{"formula": "AlIrLi2", "sg": "I4/mmm, #139", "xc": "DFT-LDA", "volume [Å³ per atom]": 13.2}
{"formula": "CeSF", "sg": "P4/nmm, #129", "case": "under biaxial strain of +1.5% in the (001) plane", "xc": "DFT (PBEsol)", "volume [Å³ per atom]": 17.6, "measured": "unstrained CeSF (P4/nmm): volume = 18.58 Å³/atom (diffraction)"}
{"formula": "TaMo2S3Se3", "sg": "Cm, #8", "xc": "HSE06+D3(BJ)", "volume [Å³ per atom]": 18.1}
{"formula": "Cr3PtN", "sg": "P-4m2", "xc": "r2SCAN meta-GGA", "volume [Å³ per atom]": 12.4}
{"formula": "Sc2Te3", "sg": "Fddd, #70", "case": "under biaxial strain of +1.5% in the (100) plane", "xc": "vdW-DF2", "volume [Å³ per atom]": 33.5, "measured": "unstrained Sc2Te3 (Fddd): volume = 29.41 Å³/atom (298 K, diffraction)"}
{"formula": "LaMgBi2", "sg": "I4/mmm", "xc": "SevenNet-0 (machine-learned potential)", "volume [Å³ per atom]": 30.0}
{"formula": "MnRuSi4", "sg": "P4/mmm, #123", "xc": "MACE-MPA-0 (machine-learned potential)", "volume [Å³ per atom]": 13.7}
{"formula": "Mg3CuTi4N8", "sg": "P1, #1", "xc": "PET-MAD-S 1.6 (machine-learned potential)", "volume [Å³ per atom]": 11.3}
{"formula": "TiNb4N5", "sg": "C2/m, #12", "xc": "PET-OMat-S (machine-learned potential)", "volume [Å³ per atom]": 10.8}
{"formula": "V6RuCo", "sg": "Pm-3, #200", "case": "uniaxial strain ∥ [001]: -0.5%", "xc": "PET-OMat-S (machine-learned potential)", "volume [Å³ per atom]": 13.1}
{"formula": "IrPt4Ni3", "sg": "I4/mmm, #139", "xc": "r2SCAN+rVV10", "volume [Å³ per atom]": 13.4}
{"formula": "AlIn3Br12", "sg": "C2, #5", "case": "under biaxial strain of +0.8% in the (100) plane", "xc": "HSE06+D3", "volume [Å³ per atom]": 32.0}
{"formula": "Ta3Hf4", "sg": "I4/mmm, #139", "xc": "r2SCAN meta-GGA", "volume [Å³ per atom]": 20.4}
{"formula": "Mg3Pt3Zn2", "sg": "Immm, #71", "case": "under biaxial strain of +1% in the (001) plane", "xc": "r2SCAN meta-GGA", "volume [Å³ per atom]": 15.3}
{"formula": "LaSc3O6", "sg": "R-3, #148", "xc": "DFT (PBEsol)", "volume [Å³ per atom]": 13.8}
{"formula": "XeF2", "sg": "I4/mmm, #139", "xc": "HSE06+D3", "volume [Å³ per atom]": 23.0}
{"formula": "Mn2IrRh2PtAl2", "sg": "P-4m2, #115", "case": "P-4m2 ordered phase, 33% dissimilar pairs", "xc": "SevenNet-l3i5 (machine-learned potential)", "volume [Å³ per atom]": 14.1}
{"formula": "beta-acetonitrile (C2H3N)", "case": "under 2 GPa", "xc": "HSE06+D3", "volume [Å³ per atom]": 8.8, "measured": "C2H3N (Cmc21) at ambient pressure: volume = 10.74 Å³/atom (206 K, diffraction)"}
{"formula": "MgAlInGeO6", "sg": "R3, #146", "xc": "MACE-MPA-0 (machine-learned potential)", "volume [Å³ per atom]": 10.5}
{"formula": "C18H12Br4", "sg": "P-1, #2", "case": "under biaxial strain of +1.2% in the (001) plane", "xc": "r2SCAN+D3(BJ)", "volume [Å³ per atom]": 12.9}
{"formula": "ScAgO2", "sg": "P63/mmc, #194", "xc": "r2SCAN meta-GGA", "volume [Å³ per atom]": 13.9}
{"formula": "C4H10N2O4", "sg": "Pccn", "case": "-1% biaxial strain in the (010) plane", "xc": "r2SCAN+D3(BJ)-ATM", "volume [Å³ per atom]": 8.3, "measured": "unstrained C4H10N2O4 (Pccn): volume = 8.60 Å³/atom (293 K, diffraction)"}
{"formula": "Cd2Zn5S7", "sg": "R3m, #160", "xc": "MACE-MPA-0 (machine-learned potential)", "volume [Å³ per atom]": 21.8}
{"formula": "SrRu2SiP", "sg": "I4mm, #107", "xc": "DFT (PBEsol)", "volume [Å³ per atom]": 17.3}